Crystal  Symmetry  System  experiment  Functional  Remark  Net magnetic moment [μB/atom]
Mn2CoNi  Pmmm  (100) plane strained biaxially by +2.25%  -  r²SCAN  -  0.4
VMn3Al2  R-3c  -  -  PBE  -  0.7
InBiFe2O6  R3  -  -  PBE  -  0.0
PbRuS4  Cmmm  -  -  AM05  -  0.0
cubic perovskite CaVO3  -  P = 9 GPa  -  r²SCAN  doubtful  0.1
CsZnFeF6  Imma  -  -  PBE+U  -  0.0
Fe2PtPd  P4/mmm  ferromagnetic (001) sheets with alternating magnetization  -  PBE  -  0.0
CoRh  P4/mmm  -  -  SCAN  -  1.0
Co2Ge  Pnma  (010) plane strained biaxially by +1%  -  PBEsol  -  0.3
Eu2Cd2As3  C2/m  -  -  PBE+U  -  2.0
KMnF5  Cmce  -  -  r²SCAN  -  0.4
CoNi2Cu  I-4m2  -  -  PBEsol  -  0.7
FeI2  P-3m1  -  -  PBE  -  1.3
W2V2Se3Te5  P3m1  ferromagnetic  -  LAK  -  0.2
KTl2NiF6  C2/m  -  -  PBE+U  -  0.3
MnPtNi6  P4/mmm  at the lattice parameters of MnCoNi6  -  LDA  -  0.5
MnFe2PtNi8  Pmmm  -  -  LDA  -  1.1
Li3Ni4ZnO8  R-3m  -  -  r²SCAN  -  0.3
CuFeSe2  P3m1  -  -  MS2  -  1.0
NaNi5F12  Cmmm  -  -  r²SCAN  -  0.6
VCuI2H  P2/m  at the lattice parameters of VCuI2F  -  r²SCAN  -  0.0
RbInCuN2  P-4m2  -  -  PBE+D2  -  0.0
PbRuSe4  Cmmm  -  -  r²SCAN  -  0.0
TiHf2NbO8  Cmm2  -  -  TPSS  -  0.1
MnFe2  Fmmm  -  -  PW91  -  1.8
CuMnP  P-62m  -  -  r²SCAN  -  0.9
L10 FePd  P4/mmm  -  FePd (alloy, Fm-3m): saturation moment per atom = 1.685 μB (magnetic induction)  PBEsol  -  1.6
Co3Ni4Cu3  P3m1  -3% biaxial strain in the (0001) plane  -  AM05  -  0.6
Co3Fe  Pm-3m  -  -  PBE  -  1.8
Co2Pd  P-3m1  -  -  LDA (VWN)  -  1.2
FePdPt2  Pmmm  shear strain of +0.75% between the [010] and [100] directions  -  PBEsol  -  0.0
NaGdO2  I41/amd  +3% biaxial strain in the (001) plane  -  PBEsol  -  1.8